Calculated properties

At the optB88-vdW level, Sb2Se2Te (R-3m) shows a volume per atom of 29.5 Å3/atom. Experimentally, Sb2Se2Te (R3m) has a volume of 28.79 Å³/atom (diffraction).
At the PBEsol level, CrCo2Ge (Fm-3m) shows a volume per atom of 11.3 Å3/atom.
At the PBEsol level, Lu2NiGa (P4/mmm) shows a volume per atom of 18.9 Å3/atom.
According to PBEsol, CsNdO2 (R-3m) has a volume per atom of 19.2 Å3/atom. When CsNdO2 (P63/mmc) is measured, the volume is 20.03 Å³/atom (diffraction).
At the SevenNet-0 (machine-learned potential) level, Sn5Pb3Si2 (Imm2) (-3% biaxial strain in the (010) plane) (remark: doubtful: it relaxed to a cell whose proportions differ from the given one's by over 8%) shows a volume per atom of 34.2 Å3/atom.
At the HSE06 level, Zr3V3Ir2 (Pmm2) shows a volume per atom of 16.5 Å3/atom.
At the HSE06 level, AuRh7 (Fm-3m) (+1.2% axial strain in the [110] direction) shows a volume per atom of 14.0 Å3/atom.
At the PBEsol level, RbErS2 (R-3m) (-1% uniaxial strain along [1-100]) shows a volume per atom of 26.2 Å3/atom. Experimentally, unstrained RbErS2 (R-3m) has a volume of 26.67 Å³/atom (293 K, diffraction).
According to PET-OMat-S+D3(BJ) (machine-learned potential), OsO4 (I-42m) has a volume per atom of 16.5 Å3/atom. In experiments on OsO4 (C2), the volume is 16.43 Å³/atom (diffraction).
According to HSE06+D3, C30H12O4 (P-1) (8 GPa) has a volume per atom of 7.6 Å3/atom. As measured, C30H12O4 (P-1) at ambient pressure has a volume of 9.64 Å³/atom (100 K, diffraction).
At the TM level, Ta2W4C3N3 (P3m1) shows a volume per atom of 10.6 Å3/atom.
At the r²SCAN level, Pb3HgTe4 (P4/mmm) (at 8 GPa) shows a volume per atom of 29.1 Å3/atom.
According to rVV10, C4H8N10O8 (P-1) (+1.5% (001) biaxial strain) has a volume per atom of 9.8 Å3/atom. In the lab, unstrained C4H8N10O8 (P-1) shows a volume of 9.79 Å³/atom (296 K, diffraction).
At the HSE06 level, Ti9O17 (P-1) (remark: doubtful: the cell isn't fully relaxed) shows a volume per atom of 10.4 Å3/atom. Experiment gives it a volume of 10.53 Å³/atom (diffraction).
At the PBEsol level, Mn3Pt (P63/mmc) shows a volume per atom of 11.5 Å3/atom. Experiment gives Mn3Pt (Pm-3m) a volume of 14.08 Å³/atom (diffraction).
According to PBEsol, CdHgSi2P4 (I-4) has a volume per atom of 20.9 Å3/atom.
According to PBEsol, BaSrAu3Pb4As (Pmm2) has a volume per atom of 27.8 Å3/atom.
At the r²SCAN level, Mo2Ni (I4/mcm) shows a volume per atom of 14.0 Å3/atom.
According to r²SCAN+rVV10, Zr4Ni5Au3Sn4 (P-43m) has a volume per atom of 16.9 Å3/atom.
At the PBEsol level, Al4Se4TeS (Pmm2) (-3% (100) biaxial strain) shows a volume per atom of 26.0 Å3/atom.
According to r²SCAN+D3(BJ), C14H12N2O4 (P-1) (-0.8% (001) biaxial strain) has a volume per atom of 9.1 Å3/atom. Experiment gives unstrained C14H12N2O4 (P-1) a volume of 9.58 Å³/atom (150 K, diffraction).
At the PET-MAD-S 1.6 (machine-learned potential) level, Zr4PtIn2Ga (P4mm) shows a volume per atom of 20.2 Å3/atom.
At the PBEsol level, Na2TiWN4 (I-4) shows a volume per atom of 14.7 Å3/atom.
At the TM level, WO3 (P6/mmm) shows a volume per atom of 10.8 Å3/atom. Measurements on WO3 (P21/c) find a volume of 13.22 Å³/atom (diffraction).
According to PBEsol, TiIr2Al (Fm-3m) has a volume per atom of 14.1 Å3/atom.
According to r²SCAN+D3(BJ), C8H4P2 (P21/c) (remark: doubtful: it relaxed to a cell whose proportions differ from the given one's by over 8%) has a volume per atom of 14.1 Å3/atom.
According to PET-OMAD-S (machine-learned potential), SrY2Te4 (P2/m) has a volume per atom of 35.4 Å3/atom.
According to CHGNet 0.3.0 (machine-learned potential), FeB (Cmcm) (+1.5% axial strain in the [010] direction) has a volume per atom of 8.0 Å3/atom. In the lab, unstrained FeB (Pnma) shows a volume of 8.23 Å³/atom (300 K, diffraction).
According to HSE06, MgSc2SnN4 (Pmm2) has a volume per atom of 13.2 Å3/atom.
According to r²SCAN, Ga2SiGeO6 (P31m) (9 GPa) has a volume per atom of 11.4 Å3/atom.
At the HSE06 level, TiNb2In (P42/mmc) shows a volume per atom of 18.2 Å3/atom.
According to r²SCAN, SrAgO2 (Cmmm) has a volume per atom of 15.3 Å3/atom.